Relaxed structures from a DFT study of Pb on Ge's site in GeO2 (P3121)

They can include metastable forms and reference structures, such as a clean host or a free molecule. Learned potentials proposed many of the starting structures, and made any amorphous part.

A periodic cell (Ge53O108Pb), relaxed in r2SCAN with forces of up to 0.12 eV/Å left:
162
Lattice="7.4813 -4.3193 -11.3487 0 8.6387 -11.3487 7.4813 4.3193 11.3487" pbc="T T T"
O 8.037 2.527 -17.422
Ge 6.338 2.382 -16.992
O 5.724 3.962 -16.541
O 6.123 1.324 -15.596
O 3.699 5.674 -15.631
O 8.668 5.655 -15.646
Ge 7.189 0 -15.133
Ge 4.724 4.337 -15.132
Ge 9.703 4.326 -15.122
O 6.212 7.294 -14.684
O 8.644 3.011 -14.626
O 11.179 7.285 -14.635
O 8.197 0.381 -13.734
O 5.768 4.679 -13.749
O 10.727 4.676 -13.726
Ge 6.432 6.24 -13.284
Ge 8.821 1.95 -13.226
Ge 11.384 6.231 -13.232
O 5.531 1.73 -12.751
O 3.092 5.982 -12.788
O 8.102 6.012 -12.779
O 5.628 6.936 -11.879
O 8.006 2.686 -11.841
O 10.574 6.932 -11.827
Ge 8.768 -1.774 -11.424
Ge 6.33 2.457 -11.354
Ge 3.941 6.739 -11.431
Ge 8.892 6.712 -11.36
Ge 11.329 2.338 -11.327
O 3.346 8.353 -11.073
O 8.138 -0.198 -10.945
O 5.682 4.025 -10.888
O 8.262 8.28 -10.867
O 10.725 3.919 -10.847
O 13.274 8.222 -10.833
O 8.393 -2.753 -10.001
O 13.597 5.545 -9.958
O 8.688 5.662 -9.955
O 3.698 5.761 -9.966
O 11.117 1.26 -9.939
O 6.128 1.432 -9.927
Ge 7.172 0.086 -9.484
Ge 9.715 4.323 -9.459
Ge 4.687 4.387 -9.471
Pb 2.106 8.645 -9.458
Ge 7.256 8.64 -9.458
Ge 12.248 8.639 -9.458
O 6.117 -1.223 -8.958
O 8.66 3.007 -8.964
O 3.636 3.062 -8.978
O 6.202 7.318 -8.975
O 11.194 7.326 -8.952
O 0.916 7.081 -8.917
O 8.219 0.388 -8.093
O 5.707 4.706 -8.066
O 10.722 4.691 -8.055
O 8.265 9 -8.05
O 13.279 9.057 -8.087
O 3.355 8.927 -7.847
Ge 6.394 -2.318 -7.601
Ge 8.847 1.946 -7.567
Ge 3.849 1.983 -7.59
Ge 6.352 6.265 -7.566
Ge 11.356 6.255 -7.562
Ge 1.288 6.099 -7.497
O 8.079 -2.57 -7.121
O 5.52 1.734 -7.092
O 10.515 1.691 -7.071
O 3.001 5.98 -7.088
O 8.022 6.017 -7.069
O 13.028 6.017 -7.066
O 5.583 -1.676 -6.166
O 3.01 2.642 -6.182
O 8.021 2.638 -6.167
O 13.013 2.59 -6.164
O 5.504 6.942 -6.175
O 10.527 6.945 -6.163
O 10.578 -1.662 -6.127
Ge 3.907 -1.911 -5.685
Ge 8.891 -1.913 -5.686
Ge 1.341 2.37 -5.69
Ge 6.345 2.405 -5.683
Ge 11.341 2.372 -5.667
Ge 3.827 6.702 -5.696
Ge 8.853 6.708 -5.673
O 3.247 -0.356 -5.193
O 8.248 -0.345 -5.212
O 0.715 3.939 -5.184
O 10.717 3.944 -5.184
O 5.702 3.964 -5.185
O 3.229 8.268 -5.169
O 8.221 8.272 -5.174
O 1.165 1.309 -4.291
O 6.175 1.335 -4.288
O 11.152 1.306 -4.271
O 3.647 5.65 -4.284
O 8.668 5.651 -4.272
O 6.214 9.985 -4.232
Ge 2.223 -0.006 -3.796
Ge 7.228 0.01 -3.813
Ge 12.206 -0.018 -3.785
Ge 4.684 4.32 -3.784
Ge 9.708 4.319 -3.784
Ge 7.228 8.628 -3.756
O 3.646 2.99 -3.283
O 8.667 2.989 -3.296
O 13.604 2.997 -3.32
O 6.173 7.304 -3.279
O 11.151 7.334 -3.297
O 8.667 11.624 -3.272
O 3.23 0.371 -2.401
O 8.222 0.366 -2.396
O 13.206 0.357 -2.377
O 5.703 4.675 -2.384
O 10.719 4.694 -2.385
O 8.248 8.983 -2.358
Ge 3.827 1.937 -1.872
Ge 8.853 1.93 -1.895
Ge 13.818 1.938 -1.925
Ge 6.344 6.234 -1.885
Ge 11.341 6.267 -1.901
Ge 8.888 10.552 -1.883
O 0.554 1.793 -1.495
O 5.503 1.697 -1.392
O 10.526 1.693 -1.403
O 3.008 5.997 -1.386
O 8.021 6 -1.4
O 5.579 10.314 -1.401
O 8.022 2.621 -0.498
O 13.027 2.621 -0.502
O 3 2.659 -0.48
O 5.519 6.905 -0.475
O 10.514 6.947 -0.496
O 8.075 11.209 -0.449
Ge 6.352 2.374 -0.002
Ge 11.355 2.385 -0.005
Ge 8.846 6.694 -0.001
Ge 6.39 10.958 0.032
O 5.705 3.934 0.496
O 10.72 3.949 0.486
O 8.216 8.251 0.522
O 6.202 1.323 1.408
O 11.194 1.315 1.386
O 8.66 5.633 1.398
Ge 4.688 4.253 1.903
Ge 9.716 4.317 1.891
Ge 7.171 8.556 1.915
O 3.699 2.879 2.4
O 8.688 2.979 2.388
O 6.128 7.21 2.361
O 5.685 4.615 3.318
O 10.727 4.722 3.277
O 8.141 8.842 3.372
Ge 8.894 1.928 3.792
Ge 6.331 6.183 3.787
Ge 3.947 1.903 3.864
O 5.633 1.705 4.312
O 10.577 1.707 4.258
O 8.007 5.955 4.274
O 8.107 2.629 5.213
Ge 6.437 2.401 5.718
O 5.769 3.961 6.18

A periodic cell (Ge53O108Pb, charge +2), relaxed in r2SCAN with forces of up to 0.11 eV/Å left:
162
Lattice="7.4813 -4.3193 -11.3487 0 8.6387 -11.3487 7.4813 4.3193 11.3487" pbc="T T T"
O 5.97 4.786 -19.604
O 7.995 2.611 -17.488
Ge 6.319 2.414 -16.937
O 5.731 3.999 -16.451
O 8.669 5.569 -15.725
O 6.15 1.318 -15.573
O 3.663 5.704 -15.519
Ge 9.686 4.229 -15.214
Ge 7.214 -0.009 -15.12
Ge 4.713 4.372 -15.042
O 8.647 2.911 -14.69
O 11.137 7.241 -14.725
O 6.185 7.327 -14.613
O 10.676 4.619 -13.797
O 8.221 0.337 -13.702
O 5.625 4.796 -13.591
Ge 11.303 6.187 -13.326
Ge 8.842 1.93 -13.23
Ge 6.295 6.365 -13.137
O 5.564 1.735 -12.742
O 7.973 6.047 -12.701
O 3.037 6.428 -12.389
O 8.03 2.721 -11.875
O 10.563 6.885 -11.879
O 5.554 7.175 -11.719
Ge 8.773 -1.652 -11.529
Ge 6.359 2.503 -11.366
Ge 8.886 6.703 -11.344
O 8.109 -0.134 -10.954
Ge 3.975 6.94 -10.972
O 5.695 4.06 -10.871
O 10.754 3.919 -10.846
O 8.314 8.289 -10.847
O 13.422 8.111 -10.642
O 3.256 8.536 -10.177
O 8.438 -2.506 -9.959
O 11.144 1.23 -9.978
O 13.512 5.393 -9.972
O 6.155 1.506 -9.915
O 8.729 5.665 -9.925
O 3.771 5.75 -9.718
Pb 0.745 8.525 -9.621
Ge 7.156 0.138 -9.467
Ge 9.745 4.309 -9.453
Ge 4.773 4.328 -9.39
Ge 7.288 8.619 -9.449
Ge 12.189 8.627 -9.429
O 8.688 2.991 -8.972
O 0.952 6.678 -8.987
O 6.226 7.294 -8.964
O 6.052 -1.137 -8.934
O 3.678 3.038 -8.92
O 11.175 7.322 -8.898
O 3.295 8.661 -8.669
O 8.243 0.37 -8.099
O 5.855 4.642 -8.031
O 10.753 4.668 -8.042
O 8.298 8.953 -8.041
Ge 6.304 -2.223 -7.571
Ge 8.888 1.929 -7.576
Ge 6.427 6.236 -7.555
Ge 3.875 1.935 -7.547
Ge 11.341 6.228 -7.503
Ge 1.277 5.93 -7.365
O 7.975 -2.645 -7.19
O 5.535 10.078 -7.172
O 5.55 1.694 -7.065
O 10.557 1.68 -7.087
O 2.98 5.812 -6.996
O 8.087 6.068 -7.017
O 13.036 6.086 -7.048
O 10.535 -2.102 -6.463
O 3.021 2.608 -6.155
O 8.079 2.602 -6.164
O 13.038 2.564 -6.152
O 5.518 6.913 -6.201
O 5.514 -1.7 -6.102
O 10.56 6.95 -6.104
Ge 8.906 -2.053 -5.797
Ge 1.35 2.368 -5.667
Ge 6.406 2.373 -5.678
Ge 11.356 2.37 -5.67
Ge 3.873 6.609 -5.683
Ge 3.831 -1.903 -5.59
Ge 8.885 6.742 -5.592
O 8.311 -0.482 -5.255
O 3.176 8.178 -5.296
O 5.784 3.943 -5.181
O 10.754 3.946 -5.173
O 0.745 3.963 -5.184
O 3.183 -0.339 -5.124
O 8.319 8.323 -5.069
O 6.263 1.268 -4.309
O 11.166 1.29 -4.282
O 6.175 9.941 -4.275
O 1.177 1.389 -4.203
O 3.743 5.654 -4.214
O 8.698 5.651 -4.22
Ge 12.193 -0.069 -3.85
Ge 7.303 -0.073 -3.843
Ge 4.797 4.319 -3.771
Ge 9.743 4.311 -3.768
Ge 2.223 0.071 -3.696
Ge 7.295 8.714 -3.682
O 3.743 2.984 -3.326
O 8.7 2.973 -3.307
O 13.635 2.977 -3.322
O 11.164 7.337 -3.252
O 6.27 7.365 -3.214
O 8.667 11.716 -3.144
O 8.31 0.309 -2.442
O 13.211 0.295 -2.436
O 5.791 4.685 -2.363
O 10.76 4.677 -2.367
O 3.211 0.437 -2.276
O 8.282 9.138 -2.252
Ge 13.806 1.881 -1.96
Ge 8.893 1.887 -1.932
Ge 3.894 2.008 -1.875
Ge 6.415 6.25 -1.855
Ge 11.362 6.252 -1.869
Ge 8.907 10.7 -1.731
O 5.514 10.295 -1.474
O 0.522 1.676 -1.414
O 5.537 1.71 -1.35
O 10.57 1.669 -1.431
O 3.031 6.004 -1.398
O 8.087 6.02 -1.364
O 13.052 2.525 -0.494
O 8.098 2.561 -0.506
O 2.995 2.776 -0.547
O 5.551 6.916 -0.465
O 10.567 6.944 -0.45
O 7.94 11.3 -0.334
Ge 6.433 2.377 0.017
Ge 11.359 2.383 -0.032
Ge 3.876 6.66 0.009
Ge 8.902 6.685 0.049
Ge 6.256 10.795 0.017
O 10.761 3.94 0.504
O 5.846 3.96 0.506
O 8.251 8.241 0.578
O 6.223 1.297 1.408
O 11.185 1.287 1.358
O 8.705 5.62 1.442
Ge 4.749 4.256 1.856
Ge 9.749 4.289 1.915
Ge 7.15 8.455 1.938
O 3.748 2.831 2.177
O 8.724 2.94 2.386
O 6.147 7.083 2.367
O 5.664 4.541 3.339
O 10.759 4.674 3.309
O 8.072 8.72 3.446
Ge 3.936 1.652 3.452
Ge 8.874 1.899 3.805
Ge 6.342 6.095 3.826
O 10.547 1.698 4.335
O 8.012 5.88 4.339
O 7.96 2.559 5.158
Ge 6.277 2.254 5.586
O 5.629 3.83 6.051

A periodic cell (Ge53O108Pb, charge -2), relaxed in r2SCAN with forces of up to 0.39 eV/Å left:
162
Lattice="7.4813 -4.3193 -11.3487 0 8.6387 -11.3487 7.4813 4.3193 11.3487" pbc="T T T"
O 8.08 2.576 -17.529
Ge 6.407 2.398 -17.06
O 5.692 3.935 -16.572
O 6.177 1.349 -15.659
O 8.644 5.499 -15.625
Ge 7.221 0.006 -15.223
Ge 4.739 4.25 -15.117
Ge 9.692 4.181 -15.057
O 8.734 2.817 -14.567
O 6.13 7.279 -14.555
O 11.178 7.322 -14.6
O 8.377 0.29 -13.943
O 5.812 4.601 -13.767
O 10.732 4.674 -13.706
Ge 6.404 6.166 -13.212
Ge 11.377 6.225 -13.228
Ge 8.862 1.802 -13.042
O 8.121 6.047 -12.813
O 5.59 1.598 -12.681
O 3.115 5.978 -12.702
O 7.948 2.998 -12.027
Ge 8.758 -1.082 -11.777
O 10.579 6.923 -11.809
O 5.645 6.728 -11.734
O 8.569 0.644 -11.545
Ge 8.89 6.692 -11.365
Ge 6.461 2.384 -11.329
Ge 3.915 6.771 -11.293
O 3.445 8.378 -10.973
O 5.66 3.87 -10.845
O 10.801 3.902 -10.796
O 13.28 8.219 -10.809
O 8.262 8.255 -10.845
O 8.001 -1.462 -10.205
O 6.288 1.268 -9.963
O 13.585 5.506 -9.992
O 8.703 5.636 -9.963
O 11.162 1.25 -9.919
O 3.679 5.65 -9.923
Pb 1.738 8.99 -9.69
Ge 4.688 4.306 -9.453
Ge 9.739 4.308 -9.457
Ge 7.201 -0.12 -9.371
Ge 7.255 8.591 -9.432
Ge 12.241 8.638 -9.448
O 1.023 6.982 -9.093
O 8.665 3.008 -8.957
O 3.653 2.972 -8.928
O 6.221 7.262 -8.949
O 11.166 7.34 -8.941
O 5.914 -1.068 -8.588
O 8.333 0.341 -8.089
O 5.74 4.635 -8.061
O 13.254 9.054 -8.068
O 10.709 4.701 -8.032
O 8.285 8.948 -8.036
O 3.157 8.865 -7.935
Ge 8.884 1.917 -7.586
Ge 1.363 6.156 -7.631
Ge 11.353 6.264 -7.553
Ge 3.878 1.909 -7.543
Ge 6.346 6.202 -7.545
Ge 6.291 -2.341 -7.437
O 8.002 -2.588 -7.081
O 5.553 1.673 -7.065
O 10.564 1.727 -7.092
O 13.031 6.029 -7.1
O 3.013 5.868 -7.046
O 8.021 5.967 -7.038
O 5.572 10.271 -7.04
O 8.066 2.557 -6.153
O 13.053 2.584 -6.173
O 5.511 6.892 -6.159
O 10.52 6.943 -6.151
O 10.56 -1.768 -6.108
O 3.045 2.546 -6.122
O 5.533 -1.844 -5.927
Ge 1.348 2.322 -5.715
Ge 6.393 2.332 -5.658
Ge 11.381 2.377 -5.672
Ge 3.823 6.646 -5.692
Ge 8.85 6.683 -5.656
Ge 3.823 -2.006 -5.565
Ge 8.891 -2.045 -5.64
O 0.667 3.882 -5.303
O 10.751 3.941 -5.162
O 8.21 8.244 -5.159
O 8.237 -0.483 -5.129
O 3.213 -0.417 -5.132
O 5.782 3.898 -5.15
O 3.259 8.2 -5.105
O 6.197 1.257 -4.274
O 11.181 1.306 -4.282
O 3.708 5.576 -4.284
O 8.702 5.633 -4.244
O 11.088 9.856 -4.2
O 6.197 9.951 -4.219
Ge 7.207 -0.089 -3.757
Ge 2.178 -0.012 -3.757
Ge 12.231 -0.012 -3.769
Ge 4.738 4.265 -3.766
Ge 9.742 4.301 -3.756
Ge 7.234 8.618 -3.73
O 3.725 2.915 -3.277
O 8.679 2.975 -3.294
O 13.558 3.078 -3.347
O 11.214 7.223 -3.251
O 8.673 11.576 -3.263
O 6.196 7.284 -3.246
O 8.217 0.341 -2.37
O 3.154 0.371 -2.35
O 13.249 0.419 -2.383
O 5.762 4.637 -2.368
O 8.278 8.967 -2.35
O 10.742 4.633 -2.341
Ge 13.81 2.029 -1.95
Ge 8.83 1.913 -1.891
Ge 6.381 6.204 -1.861
Ge 8.935 10.531 -1.853
Ge 3.812 1.907 -1.817
Ge 11.412 6.187 -1.831
O 0.546 2.001 -1.493
O 3.158 6.129 -1.455
O 10.502 1.676 -1.391
O 8.067 5.977 -1.395
O 5.577 10.34 -1.404
O 5.482 1.633 -1.332
O 7.998 2.611 -0.502
O 12.983 2.666 -0.521
O 2.982 2.75 -0.505
O 10.549 6.888 -0.458
O 8.053 11.244 -0.497
O 5.612 6.867 -0.419
Ge 6.341 2.334 0.036
Ge 11.328 2.39 -0.005
Ge 3.921 6.641 0.039
Ge 8.869 6.677 0.015
Ge 6.403 10.955 0.038
O 5.699 3.888 0.541
O 10.685 3.942 0.507
O 8.25 8.241 0.518
O 11.193 1.316 1.388
O 8.648 5.613 1.413
O 6.242 1.309 1.465
Ge 9.697 4.299 1.928
Ge 7.229 8.588 1.928
Ge 4.677 4.209 1.954
O 8.685 2.943 2.409
O 6.17 7.232 2.356
O 3.684 2.862 2.459
O 5.712 4.613 3.33
O 10.699 4.668 3.326
O 8.176 8.839 3.39
Ge 3.856 1.729 3.844
Ge 8.875 1.889 3.814
Ge 6.363 6.187 3.759
O 8.032 5.893 4.248
O 10.55 1.673 4.317
O 8.054 2.57 5.22
Ge 6.37 2.339 5.699
O 5.775 3.92 6.198
O 8.604 5.607 7.052

A periodic cell (Ge53O108Pb, charge -1, atomic moments summing to 0.9 μB), relaxed in r2SCAN:
162
Lattice="7.4813 -4.3193 -11.3487 0 8.6387 -11.3487 7.4813 4.3193 11.3487" pbc="T T T"
O 5.848 4.778 -19.441
O 8.076 2.465 -17.405
Ge 6.377 2.372 -16.987
O 5.755 3.957 -16.556
O 6.134 1.322 -15.589
O 3.745 5.68 -15.641
O 8.692 5.658 -15.646
Ge 7.204 0.001 -15.132
Ge 4.77 4.344 -15.14
Ge 9.719 4.326 -15.11
O 6.247 7.285 -14.698
O 8.651 3.024 -14.606
O 11.224 7.279 -14.622
O 5.83 4.675 -13.769
O 8.211 0.394 -13.737
O 10.754 4.673 -13.719
Ge 6.477 6.241 -13.289
Ge 8.836 1.955 -13.214
Ge 11.435 6.218 -13.224
O 3.155 6.011 -12.801
O 8.155 6.021 -12.796
O 5.561 1.74 -12.743
O 5.691 6.93 -11.881
O 8.028 2.723 -11.841
O 10.624 6.915 -11.816
Ge 8.744 -1.712 -11.396
Ge 8.934 6.71 -11.366
Ge 3.979 6.841 -11.45
Ge 6.353 2.484 -11.348
O 3.418 8.443 -11.122
O 8.135 -0.09 -10.98
O 5.685 4.05 -10.915
O 8.32 8.281 -10.864
O 10.768 3.88 -10.826
O 13.318 8.183 -10.831
O 8.271 -2.607 -9.982
O 13.57 5.47 -9.979
O 8.73 5.653 -9.966
O 3.729 5.822 -10.001
O 11.117 1.205 -9.927
O 6.143 1.486 -9.907
Ge 7.185 0.119 -9.495
Ge 9.751 4.316 -9.457
Ge 4.691 4.44 -9.503
Ge 7.311 8.641 -9.455
Ge 12.314 8.641 -9.458
Pb 2.036 8.651 -9.449
O 8.687 3.013 -8.952
O 3.637 3.12 -8.984
O 6.264 7.316 -8.982
O 6.086 -1.139 -8.932
O 0.816 6.928 -8.946
O 11.239 7.349 -8.934
O 8.222 0.404 -8.088
O 5.73 4.719 -8.099
O 10.748 4.701 -8.051
O 8.325 9 -8.05
O 3.442 8.834 -7.791
Ge 6.447 -2.272 -7.624
Ge 8.865 1.95 -7.555
Ge 3.873 2.032 -7.609
Ge 6.36 6.271 -7.566
Ge 11.385 6.263 -7.556
Ge 1.272 6.038 -7.524
O 8.119 -2.536 -7.121
O 10.533 1.691 -7.062
O 5.542 1.779 -7.11
O 2.988 5.919 -7.093
O 8.024 6.003 -7.051
O 13.049 6.009 -7.054
O 5.634 -1.66 -6.168
O 3.029 2.645 -6.182
O 13.045 2.582 -6.169
O 8.041 2.652 -6.158
O 5.493 6.932 -6.184
O 10.538 6.949 -6.164
O 10.641 -1.693 -6.108
Ge 3.959 -1.899 -5.69
Ge 8.949 -1.911 -5.685
Ge 1.359 2.367 -5.699
Ge 6.36 2.417 -5.684
Ge 11.377 2.36 -5.663
Ge 3.805 6.694 -5.73
Ge 8.867 6.705 -5.671
O 3.279 -0.353 -5.196
O 8.313 -0.337 -5.201
O 0.736 3.928 -5.173
O 10.757 3.935 -5.178
O 5.709 3.965 -5.172
O 3.238 8.252 -5.151
O 8.224 8.264 -5.172
O 1.172 1.292 -4.311
O 6.194 1.319 -4.311
O 11.189 1.29 -4.271
O 3.652 5.651 -4.298
O 8.705 5.65 -4.265
O 6.25 9.993 -4.215
Ge 2.24 -0.009 -3.807
Ge 7.256 0.005 -3.828
Ge 12.251 -0.025 -3.774
Ge 4.672 4.317 -3.781
Ge 9.747 4.319 -3.782
Ge 7.257 8.632 -3.738
O 3.649 2.987 -3.263
O 8.703 2.99 -3.299
O 13.61 3.002 -3.331
O 6.193 7.319 -3.254
O 11.187 7.35 -3.295
O 8.694 11.618 -3.273
O 3.238 0.384 -2.415
O 8.225 0.374 -2.395
O 13.236 0.365 -2.36
O 5.712 4.671 -2.393
O 10.758 4.704 -2.387
O 8.315 8.974 -2.366
Ge 8.864 1.934 -1.893
Ge 13.854 1.952 -1.932
Ge 6.359 6.221 -1.881
Ge 11.374 6.28 -1.902
Ge 8.947 10.55 -1.882
Ge 3.8 1.942 -1.831
O 0.592 1.866 -1.52
O 5.487 1.703 -1.375
O 10.534 1.691 -1.399
O 3.024 5.993 -1.38
O 8.039 5.986 -1.404
O 5.627 10.294 -1.397
O 8.019 2.636 -0.514
O 13.046 2.634 -0.514
O 2.982 2.716 -0.467
O 5.539 6.86 -0.457
O 10.53 6.95 -0.503
O 8.111 11.18 -0.452
Ge 6.355 2.369 0.003
Ge 11.382 2.38 -0.01
Ge 3.87 6.608 0.044
Ge 8.862 6.693 -0.01
Ge 6.441 10.915 0.054
O 5.723 3.921 0.533
O 10.743 3.942 0.483
O 8.217 8.238 0.519
O 6.262 1.327 1.422
O 11.24 1.297 1.371
O 8.686 5.632 1.39
Ge 4.689 4.203 1.941
Ge 9.75 4.328 1.892
Ge 7.185 8.527 1.93
O 6.141 7.162 2.344
O 3.728 2.821 2.444
O 8.73 2.99 2.403
O 5.69 4.594 3.347
O 10.771 4.762 3.258
O 8.136 8.737 3.413
Ge 8.939 1.932 3.802
Ge 6.356 6.161 3.782
Ge 3.99 1.802 3.89
O 10.629 1.725 4.249
O 5.703 1.717 4.317
O 8.031 5.925 4.274
O 8.164 2.621 5.234
Ge 6.486 2.402 5.728
O 5.833 3.965 6.206

A periodic cell (Ge23O48Pb, charge -2), relaxed in r2SCAN with forces of up to 0.17 eV/Å left:
72
Lattice="-4.9875 -8.6387 0 -9.9751 0 0 0 0 -11.3487" pbc="T T T"
Ge -11.006 -2.266 -11.142
O -6.673 -0.031 -11.15
O -4.404 -4.318 -11.022
O -1.573 -0.625 -10.799
O -9.344 -4.864 -10.746
O -4.489 -6.921 -10.05
O -8.541 -7.367 -10.001
O -6.345 -2.608 -10.038
O -11.462 -3.45 -9.89
Ge -5.369 -3.988 -9.568
Ge -2.509 -0.018 -9.451
Pb -13.015 -8.536 -9.277
Ge -10.361 -4.722 -9.299
O -6.452 -5.263 -8.96
O -9.336 -1.781 -9.026
O -3.588 -1.281 -8.901
O -11.222 -6.186 -8.781
O -4.292 -3.834 -8.167
O -6.5 -8.092 -8.116
O -9.386 -4.312 -7.878
Ge -5.952 -6.457 -7.749
Ge -8.796 -2.646 -7.63
Ge -3.567 -2.369 -7.521
O -6.258 -0.153 -7.45
Ge -10.902 -7.084 -7.242
O -4.282 -6.715 -7.203
O -7.066 -2.685 -7.212
O -9.168 -7.004 -6.957
O -1.944 -2.755 -6.967
O -6.714 -5.934 -6.207
O -4.439 -1.705 -6.154
O -9.396 -1.924 -6.099
O -11.802 -6.155 -6.005
Ge -6.226 -1.615 -6.044
Ge -13.538 -6.208 -5.659
Ge -8.35 -6.197 -5.63
Ge -11.051 -2.1 -5.568
O -4.093 -4.593 -5.216
O -1.642 -0.481 -5.165
O -9.189 -4.752 -5.08
O -6.843 -0.268 -5.059
O -6.311 -2.793 -4.582
O -13.981 -7.326 -4.35
O -8.569 -7.265 -4.235
O -11.274 -3.157 -4.173
Ge -5.27 -4.048 -3.991
Ge -2.603 -0.003 -3.768
Ge -10.231 -4.497 -3.671
Ge -7.955 0.001 -3.749
O -6.342 -5.393 -3.484
O -3.605 -1.327 -3.252
O -8.986 -1.341 -3.227
O -11.315 -5.751 -3.113
O -4.32 -3.821 -2.504
O -6.586 -8.115 -2.422
O -11.982 -8.273 -2.326
O -9.151 -4.061 -2.337
Ge -6.108 -6.449 -2.095
Ge -8.594 -2.45 -1.89
Ge -3.531 -2.398 -1.84
Ge -11.297 -6.805 -1.65
O -4.435 -6.572 -1.596
O -6.874 -2.507 -1.524
O -9.573 -7.044 -1.327
O -1.902 -2.768 -1.284
O -7.026 -5.864 -0.691
O -4.374 -1.563 -0.547
O -9.366 -1.976 -0.382
O -12.097 -5.922 -0.345
Ge -6.105 -1.615 -0.168
Ge -8.6 -6.314 -0.054
Ge -3.88 -5.986 -0.011

A periodic cell (Ge23O48Pb, charge -2), relaxed in r2SCAN with forces of up to 0.21 eV/Å left:
72
Lattice="-4.9875 -8.6387 0 -9.9751 0 0 0 0 -11.3487" pbc="T T T"
Ge -3.87 -5.95 -11.279
Ge -10.935 -2.252 -11.147
O -4.399 -4.27 -11.024
O -9.332 -4.877 -10.772
O -1.496 -0.605 -10.821
O -6.266 -2.429 -10.133
O -8.519 -7.377 -10.044
O -4.463 -6.835 -9.906
O -11.429 -3.435 -9.91
Ge -5.382 -3.865 -9.599
Pb -12.964 -8.615 -9.453
Ge -2.458 0 -9.484
Ge -10.365 -4.745 -9.34
O -6.462 -5.16 -9.023
O -9.391 -1.727 -8.95
O -3.504 -1.286 -8.925
O -11.271 -6.17 -8.807
O -6.486 -8.025 -8.154
O -4.337 -3.76 -8.172
Ge -5.898 -6.388 -7.856
O -9.379 -4.347 -7.921
Ge -8.821 -2.681 -7.626
O -6.401 -0.11 -7.558
Ge -3.557 -2.327 -7.511
Ge -10.958 -7.072 -7.272
O -7.065 -2.688 -7.295
O -4.267 -6.703 -7.215
O -9.222 -7.054 -6.993
O -1.976 -2.794 -6.908
O -6.739 -5.891 -6.32
O -4.487 -1.593 -6.218
Ge -6.272 -1.635 -6.089
O -11.809 -6.159 -5.991
O -9.374 -2.097 -6.038
Ge -13.55 -6.196 -5.665
Ge -8.351 -6.221 -5.71
Ge -11.032 -2.221 -5.499
O -4.104 -4.568 -5.263
O -1.505 -0.549 -5.156
O -7.003 -0.297 -5.189
O -9.237 -4.846 -5.058
O -6.299 -2.784 -4.613
O -13.998 -7.281 -4.324
O -8.481 -7.309 -4.319
O -11.282 -3.283 -4.117
Ge -5.251 -4.034 -4.009
Ge -7.998 -0.004 -3.79
Ge -2.501 -0.008 -3.811
Ge -10.234 -4.634 -3.595
O -6.287 -5.392 -3.483
O -3.489 -1.364 -3.333
O -9.026 -1.341 -3.227
O -11.31 -5.843 -2.956
O -4.27 -3.821 -2.537
O -11.931 -8.362 -2.434
O -6.544 -8.1 -2.43
O -9.079 -4.085 -2.351
Ge -6.057 -6.44 -2.086
Ge -8.569 -2.461 -1.92
Ge -3.394 -2.426 -1.923
O -6.831 -2.484 -1.584
Ge -11.276 -7.01 -1.489
O -4.417 -6.605 -1.496
O -9.489 -7.025 -1.388
O -1.785 -2.774 -1.31
O -6.975 -5.84 -0.687
O -4.244 -1.567 -0.644
O -9.276 -1.984 -0.367
O -12.094 -5.964 -0.281
Ge -5.975 -1.544 -0.33
Ge -8.557 -6.309 -0.089
O -11.392 -8.507 -0.044

A periodic cell (Ge23O48Pb, charge +2), relaxed in HSE06 with forces of up to 0.32 eV/Å left:
72
Lattice="-4.9875 -8.6387 0 -9.9751 0 0 0 0 -11.3487" pbc="T T T"
Ge -11.155 -2.148 -11.346
Ge -6.022 -1.646 -11.005
O -4.345 -4.486 -10.946
O -9.068 -4.702 -10.751
O -1.423 -0.545 -10.607
O -6.696 -0.071 -10.169
O -8.632 -7.385 -10.054
O -3.997 -6.859 -9.988
O -11.326 -3.254 -10.026
O -6.16 -2.79 -9.733
Pb -9.207 -0.116 -9.642
Ge -10.206 -4.462 -9.454
Ge -5.206 -4.214 -9.44
Ge -2.652 0 -9.436
O -11.161 -5.892 -9.197
O -8.98 -1.923 -9.007
O -6.314 -5.439 -8.904
O -3.66 -1.264 -8.868
O -11.644 -8.624 -8.7
O -6.385 -8.138 -8.303
O -4.09 -3.942 -8.133
Ge -11.05 -7.011 -7.89
O -9.384 -4.186 -7.926
Ge -6.135 -6.541 -7.568
Ge -3.565 -2.404 -7.528
Ge -8.698 -2.677 -7.396
O -9.459 -7.146 -7.174
O -4.509 -6.877 -7.087
O -7.031 -2.772 -6.978
O -1.934 -2.596 -6.986
O -11.925 -6.431 -6.497
O -7.099 -6.102 -6.226
O -4.514 -1.772 -6.227
O -9.468 -1.706 -6.184
Ge -13.499 -6.318 -5.76
Ge -8.762 -6.341 -5.756
Ge -6.13 -2.043 -5.661
Ge -1.127 -1.914 -5.596
O -9.25 -4.749 -5.21
O -4.036 -4.75 -5.166
O -6.735 -0.492 -5.182
O -1.832 -0.396 -5.159
O -13.643 -7.328 -4.355
O -8.871 -7.35 -4.341
O -6.188 -3.092 -4.285
O -11.12 -2.927 -4.194
Ge -12.63 -8.614 -3.786
Ge -7.827 -8.626 -3.791
Ge -5.101 -4.363 -3.819
Ge -10.07 -4.236 -3.746
O -6.146 -5.683 -3.385
O -11.146 -5.51 -3.273
O -3.87 -1.276 -3.235
O -8.68 -1.229 -3.172
O -6.828 -8.219 -2.415
O -11.667 -8.136 -2.413
O -9.048 -3.816 -2.365
O -4.31 -3.863 -2.333
Ge -6.115 -6.701 -1.988
Ge -11.081 -6.583 -1.918
Ge -8.511 -2.256 -1.789
Ge -3.766 -2.283 -1.826
O -4.476 -6.927 -1.413
O -2.095 -2.55 -1.376
O -9.47 -6.846 -1.338
O -6.946 -2.146 -1.046
O -6.901 -6.024 -0.582
O -12.005 -5.881 -0.602
O -9.508 -1.705 -0.426
O -4.441 -1.496 -0.385
Ge -3.695 -5.982 -0.185
Ge -8.527 -6.228 -0.025
